{"formula": "trirutile ZnTa2O6", "xc": "PBE+D3", "remark": "of the electrons alone, at long wavelengths", "refractive index": 2.36, "refractive index anisotropy (Δn)": 0.0792}
{"formula": "grossular garnet Ca3Al2Si3O12", "case": "lattice parameters and atomic positions from r2SCAN+rVV10", "xc": "DFT (r2SCAN)", "remark": "of the electrons alone, at long wavelengths", "refractive index": 1.75, "refractive index anisotropy (Δn)": 0.000, "experiment": "refractive index = 1.735 (grossular, at 589 nm)"}
{"formula": "B3 BeTe", "case": "at the r2SCAN geometry", "xc": "r2SCAN with independent particles and HSE06's gap, at long wavelengths", "refractive index": 2.59, "refractive index anisotropy (Δn)": 0.000, "experiment": "refractive index = 2.65 (at 589 nm)"}
{"formula": "fluorite CdF2", "sg": "No. 225", "xc": "PBE+D3", "remark": "of the electrons alone, at long wavelengths", "refractive index": 1.69, "refractive index anisotropy (Δn)": 0.000, "experiment": "refractive index = 1.56 (C1 (fluorite), at 589 nm)"}
{"formula": "CsCl-type CsBr", "sg": "Pm-3m", "xc": "DFT (PBEsol)", "remark": "of the electrons alone, at long wavelengths", "refractive index": 1.79, "refractive index anisotropy (Δn)": 0.000, "experiment": "refractive index = 1.67 (infrared optical material)"}
{"formula": "BaNiF4", "sg": "No. 36", "xc": "DFT (LDA)", "remark": "of the electrons alone, at long wavelengths", "refractive index": 2.01, "refractive index anisotropy (Δn)": 0.491}
{"formula": "orthorhombic perovskite TmFeO3", "case": "lattice parameters and atomic positions from r2SCAN+D3", "xc": "hybrid DFT (HSE06)", "remark": "on the structure from r²SCAN+D3, of the electrons alone, at long wavelengths", "refractive index": 2.22, "refractive index anisotropy (Δn)": 0.0601}
{"formula": "CdCl2-type NiCl2", "xc": "DFT (PBEsol)", "remark": "of the electrons alone, at long wavelengths", "refractive index": 2.28, "refractive index anisotropy (Δn)": 0.595}
{"formula": "PrAlO3", "sg": "R-3c", "xc": "hybrid DFT (HSE06)", "remark": "of the electrons alone, at long wavelengths", "refractive index": 2.03, "refractive index anisotropy (Δn)": 0.0214}
{"formula": "Ba9SrTi10O30", "sg": "No. 75", "xc": "DFT (PBEsol)", "remark": "of the electrons alone, at long wavelengths", "refractive index": 2.49, "refractive index anisotropy (Δn)": 0.136}
{"formula": "Bi4Si3O12", "sg": "No. 220", "xc": "B3LYP", "remark": "of the electrons alone, at long wavelengths", "refractive index": 1.91, "refractive index anisotropy (Δn)": 0.000, "experiment": "refractive index = 2.05 (at 589 nm)"}
{"formula": "high-temperature monoclinic Bi2MoO6", "xc": "HSE06+D3", "remark": "D3 may have made this false; of the electrons alone, at long wavelengths", "refractive index": 2.20, "refractive index anisotropy (Δn)": 0.0242}
{"formula": "kyawthuite (BiSbO4)", "xc": "r2SCAN+D3", "remark": "of the electrons alone, at long wavelengths", "refractive index": 2.23, "refractive index anisotropy (Δn)": 0.105}
{"formula": "Sr2CuO2Cl2", "sg": "No. 139", "case": "using the r2SCAN+U-optimized structure", "xc": "hybrid DFT (HSE06)", "remark": "on the structure from r²SCAN+U, of the electrons alone, at long wavelengths", "refractive index": 1.93, "refractive index anisotropy (Δn)": 0.142}
{"formula": "BaSi2O5", "sg": "No. 62", "xc": "HSE06+D3", "remark": "of the electrons alone, at long wavelengths", "refractive index": 1.61, "refractive index anisotropy (Δn)": 0.0279, "experiment": "refractive index = 1.617 (sanbornite (β, orthorhombic), at 589 nm, single value for biaxial crystal)"}
{"formula": "cristobalite-type BPO4", "xc": "DFT (r2SCAN)", "remark": "of the electrons alone, at long wavelengths", "refractive index": 1.59, "refractive index anisotropy (Δn)": 0.00632, "experiment": "refractive index = 1.597 (high-cristobalite type, at 589 nm, mean index), size of the birefringence = 0.0052 (at 1014 nm)"}